DFT results

[r2SCAN+U] Cs2MgVF6 (space group Fm-3m): volume = 15.2 Å³ per atom
[r2SCAN+rVV10] TaIn₈S (space group #164): volume = 24.2 Å³ per atom
[r2SCAN+U] BeW2F8 (space group C2): volume = 15.2 Å³ per atom
[r²SCAN] WNiP₂ (space group #194): volume = 13.4 Å³ per atom
[r²SCAN] LiLuO₂ (space group #227): volume = 11.9 Å³ per atom
[r²SCAN] LiSbSe₂ (space group #164): volume = 23.4 Å³ per atom
[r2SCAN+rVV10] NbTeCl (space group #157): volume = 25.3 Å³ per atom
[r²SCAN] RbNaCd2Bi2 (space group Amm2): volume = 34.5 Å³ per atom
[r2SCAN+rVV10] CuFeOF₃ (space group #4): volume = 11.0 Å³ per atom
[r2SCAN+D4] NH₄Se₃F (space group #2): volume = 14.7 Å³ per atom
[r²SCAN] AuBe₂ (space group #139): volume = 12.3 Å³ per atom
[r²SCAN] BaThF₆ (space group #8): volume = 14.9 Å³ per atom
[HSE] TlAu3S2 (space group P-3m1): volume = 28.1 Å³ per atom
[r²SCAN] KRhO₂ (space group #166): volume = 12.6 Å³ per atom
[r2SCAN+U] Ca₅FeCr₂O₈ (space group #47): volume = 12.7 Å³ per atom
[r²SCAN] Cs₂K₂OsO₄ (space group #12): volume = 22.1 Å³ per atom
[r²SCAN] FeAl₆ (space group #63): volume = 14.7 Å³ per atom
[GGA-PBE] CsCl-type CaTl (space group #221): volume = 29.7 Å³ per atom [measured: volume 28.47 Å³/atom (diffraction)]
[r²SCAN] Fe3O4 (space group I41md): volume = 10.5 Å³ per atom [measured: Fe3O4 (Fd-3m): volume 10.56 Å³/atom (diffraction)]
[r²SCAN] NiIr3Si2 (space group P21/m): volume = 12.8 Å³ per atom
[r²SCAN] Ag2F (space group I4/mmm): volume = 14.5 Å³ per atom [measured: Ag2F (P-3m1): volume 14.56 Å³/atom (diffraction)]
[r²SCAN] K2ZnF4 (space group I4/mmm): volume = 15.3 Å³ per atom [measured: volume 15.42 Å³/atom (diffraction)]
[r²SCAN] LiMoO₃ (space group #161): volume = 10.2 Å³ per atom
[r2SCAN+U] LiCoF₄ (space group #30): volume = 10.5 Å³ per atom [measured: LiCoF4 (P21/c): volume 10.61 Å³/atom (diffraction)]
[r2SCAN+rVV10] CeAgPO (space group R-3m): volume = 17.5 Å³ per atom
[r2SCAN+U+rVV10] Cs₃FeCl₅ (space group #63): volume = 30.7 Å³ per atom
[r2SCAN+rVV10] PdRhSe₂I₂ (space group #12): volume = 27.0 Å³ per atom
[GGA-PBE] UO₂(SeO₃) (space group #11): volume = 17.0 Å³ per atom [measured: volume 15.22 Å³/atom (diffraction)]
[r2SCAN+U+rVV10] BiNiO₃ (space group #161): volume = 11.4 Å³ per atom
[r2SCAN+rVV10] VPtAl (space group #216): volume = 16.6 Å³ per atom
[r2SCAN+rVV10] Ra₃(O₂)F₄ (space group #12): volume = 20.0 Å³ per atom
[HSE] Cs₂ThF₆ (space group #162): volume = 26.2 Å³ per atom